At the HSE06+D3(BJ) level, trigonal Pt2S3Te in P3m1 (remark: doubtful: it relaxed to a cell whose proportions differ from the given one's by over 8%) shows a density of states within about 0.2 eV of the Fermi level of 0.090 states/eV per atom, a shear modulus (Hill average) of 53.33 GPa, a Young's modulus (Hill average) of 127.9 GPa, an elastic constant C11 of 240.4 GPa, an elastic constant C12 of 65.49 GPa and an elastic constant C13 of 46.17 GPa. According to DFT (r2SCAN), cubic Mg6SnPbNF in F-43m has a volume of 17.5 Å³ per atom. According to DFT (LDA), trigonal BaLuO6Br in P312 (on the lattice of BaLuO6I) has a calculated band gap of 0.80 eV. At the HISS level, orthorhombic MnPd3O6 in Cmmm shows a largest spin moment on one atom of 4.495 μB. In experiments on unstrained Th2N2Se (Ce2O2S type, P-3m1), the density is 9.43 g/cm³ (X-ray density, X-ray diffraction). In experiments on unstrained Th2N2Se (P-3m1), a = 4.029, c = 7.156 Å (X-ray diffraction). At the DFT (r2SCAN) level, trigonal Th2N2Se in P-3m1 (-1% uniaxial strain along [1-100]) shows a lattice constant a of 4.014 Å, a lattice constant c of 7.210 Å, a density of 9.358 g/cm³, a mean distance to the nearest neighbour of 2.529 Å, a shortest distance from Th to its first shell of neighbours of 2.374 Å and a longest distance from Th to its first shell of neighbours of 2.396 Å. According to SevenNet-l3i5 (machine-learned potential), monoclinic TaNbAsP in Pc (+0.5% biaxial strain in the (010) plane) (remark: without LO-TO splitting) has a highest zone-center phonon frequency of 349 cm⁻¹. According to rev-vdW-DF2, Cs2Ca2SbBi in P4mm has a formation energy of -0.83 eV per atom. According to PBE0, K2TiCl2I4 in C2/m (on the lattice of K2HfCl2I4) has a calculated smallest direct gap of 2.615 eV. At the DFT-PBEsol level, tetragonal BeCdSn2As4 in I-4 (remark: without LO-TO splitting) shows a highest zone-center phonon frequency of 489 cm⁻¹. At the DFT (LDA) level, tetragonal BaSr3S4 in P4/mmm shows a formation energy of -2.29 eV per atom. At the r²SCAN+rVV10 level, rhombohedral GeIn2Te4 in R-3m (on the lattice of GeBi2Te4) shows a lowest optical phonon at the zone centre (negative if imaginary) of -71.82 cm⁻¹. According to hybrid DFT (HSE06), tetragonal Ag4Au2TaNbS8 in P-4m2 (-1% biaxial strain in the (001) plane) has a volume of 27.6 Å³ per atom.